WC gives the neutral V_As defect (site 5 of 5) in ordered In₀.₂Ga₀.₈As₀.₅Sb₀.₅ in P1 (vs. pure elements, 40 atoms/cell) (remark: doubtful: it includes the strain energy of another functional's geometry) an energy of formation of 1.9 eV. GGA-PBE gives the neutral Nᵢ defect in LiBC₅ in Amm2 (periodic cell with 28 atoms) an electronic density of states near the Fermi level (within about 0.4 eV) of 0.109 states/eV per atom. PBE0@PBE gives SnSi₂(100) surface in I4̄m2 (6.1 Å film with H-terminated surfaces) an ionization potential (IP) of 5.3 eV. GGA-PBE predicts that the P_S defect (site 2 of 2) in ordered ZnS₀.₅Se₀.₅ in I4̄2m (with 12.5% phosphorus) has a theoretical largest energy gap near the Fermi level of 1.493 eV and a theoretical E_LUMO − E_HOMO of 0.000 eV. r2SCAN+rVV10 gives Hg₃Zn₂CdS₃Se₃(101̄0) surface in P31m (thickness t = 18.5 Å) an electron affinity of 4.8 eV. GGA-PBE gives the neutral V_S defect (next to 2 Nb and 1 Sn) in NbSnS₄ in P2/m (vs. pure elements, 24 atoms/cell) (remark: doubtful: it includes the strain energy of another functional's geometry) an energy of formation of 0.9 eV. GGA-PBEsol predicts that CrSi2-type TaGe₂(0001) surface (thickness t = 4.5 Å) has an electronic density of states near the Fermi level (within about 0.2 eV) of 0.557 states/eV per atom. r2SCAN+rVV10 gives a sheet of Ti2Cl3Br3 a highest spin moment of any atom of 0.823 Bohr magnetons. GGA-PBE predicts that TiSi(010) surface in Cmmm (thickness t = 6.1 Å) (remark: doubtful: it includes the strain energy of another functional's geometry) has a surface energy σ of 1.1 J/m2. GGA-PBE predicts that an ultrathin sheet of HfSSe has an ionization potential (IP) of 5.7 eV. CHGNet 0.3.0+D3(BJ) (machine-learned potential) gives the (100) surface of alpha-cristobalite SiO2 in P41212 (7.6 Å film) a surface energy σ of 0.7 J/m2. Experimentally, SiO2 (phase not stated) has a mean surface energy of 0.287 J/m². optB88-vdW gives ordered Hf₀.₅Zr₀.₅STe in Pm a mean atomic volume of 27 Å³/atom. GGA-PBE gives ordered Hf₀.₅Zr₀.₅Si(010) surface in Pmc2₁ (thickness t = 10.6 Å) a vacuum work function of 3.9 eV. PBE+D3(BJ) predicts that corundum-type Ga₂O₃(0001) surface (thickness t = 4.5 Å) has an electron affinity of 3.9 eV. When Ga2O3 (C2/m) is measured, the electron affinity is 4 eV. GGA-PBE gives 1H-CaAlSi(112̄0) surface (thickness t = 4.2 Å) an electronic density of states near the Fermi level (within about 0.2 eV) of 1.045 states/eV per atom. SCAN predicts that CoRh2CuAl8 in Cmmm has an electronic density of states near the Fermi level (within about 0.4 eV) of 0.383 states/eV per atom. GGA-PBEsol gives ScPdZnAl in F-43m an electronic density of states near the Fermi level (within about 0.2 eV) of 0.431 states/eV per atom and an average band velocity magnitude at E_F of 5.355 10⁵ m/s. GGA-PBEsol gives Y₂InCu in P4/mmm an electronic density of states near the Fermi level (within about 0.4 eV) of 0.863 states/eV per atom, a polycrystalline shear modulus in the Voigt-Reuss-Hill approximation of 32.57 GPa, a VRH Young's modulus of 84.61 GPa, a ΔE_mix vs. Pm3̄m YCu and Pm3̄m YIn of 66.91 meV per atom, a Poisson's ratio (Voigt–Reuss–Hill average) of 0.299 and a speed of sound (longitudinal, polycrystalline) of 4.227 km s⁻¹. r²SCAN gives the Sb_As defect in ordered Ta₀.₅Nb₀.₅As₀.₅P₀.₅ in Imm2 (site fraction 1/9) (remark: doubtful: it includes the strain energy of another functional's geometry) an energy of substitution of 1.8 eV. r²SCAN gives ordered AlAs₀.₅P₀.₅ in P4̄m2 a highest zone-center phonon frequency of the computed cell of 417.6 1/cm and a ΔE_mix vs. F4̄3m AlP and F4̄3m AlAs of 7.092 meV per atom. LDA predicts that Ag substituting for Cd in CdZnSSe in Pmm2 (1 in 8) (remark: doubtful: it includes the strain energy of another functional's geometry) has an energy of substitution of 1.7 eV. GGA-PBE gives the Hf_Ti defect (site 2 of 2) in KLaTi₂O₆ in Cm (site fraction 1/6) a theoretical largest energy gap near the Fermi level of 2.402 eV and a theoretical E_LUMO − E_HOMO of 2.402 eV. r²SCAN gives TaMoTe₄ in P6̄m2 an electronic density of states near the Fermi level (within about 0.4 eV) of 0.405 states/eV per atom. MEAM (force field) predicts that α′-FeCo(110) surface (thickness t = 5.9 Å) has a surface energy σ of 2.5 J/m2. LDA predicts that ordered Sn₀.₅Ge₀.₅Sb(110) surface in I4̄2d (thickness t = 5.7 Å) (remark: doubtful) has an electronic density of states near the Fermi level (within about 0.2 eV) of 0.248 states/eV per atom. GGA-PBEsol predicts that Cu₄BiAs₃S₄ in Pm has a theoretical electronic band gap of 0.0 eV. r²SCAN gives the (11-20) surface of InGa2Al2As5 in R3m (4.1 Å film) a theoretical electronic band gap of 2.0 eV. r²SCAN predicts that ordered AlP₀.₄As₀.₆ in R3m has an a of 3.956 angstrom and a lattice parameter c of 48.44 angstrom. r²SCAN predicts that the Zn_Ga defect in ScCu₂GaO₄ in P3̄m1 (site fraction 1/4) has an a of 3.109 angstrom, a lattice parameter c of 11.38 angstrom, an avg. dopant–NN distance (6 neighbors) of 2.122 angstrom and an atomic volume change ΔΩ/Ω_0 of 0.856 %. HSE predicts that the neutral V_Te defect in PdTe₂ in Pa3̄ (periodic cell with 24 atoms) (remark: doubtful) has a theoretical E_LUMO − E_HOMO of 0.000 eV. r²SCAN predicts that LiAuSn2 in P-3m1 has an electronic density of states near the Fermi level (within about 0.4 eV) of 0.342 states/eV per atom. PET-MAD-S 1.6+D3(BJ) (machine-learned potential) gives wurtzite CdSe a mean atomic volume of 28 Å³/atom. As measured, it has a volume of 28.05 Å³/atom (diffraction).